1. rutile GeO2 (space group P4_2/mnm), (100) surface, 6.6 Å film: rSCAN calculated Eg^dir 3.005 eV [expt.: bulk GeO2 (rutile, P42/mnm): band gap 4.68 eV (10 K, optical absorption)]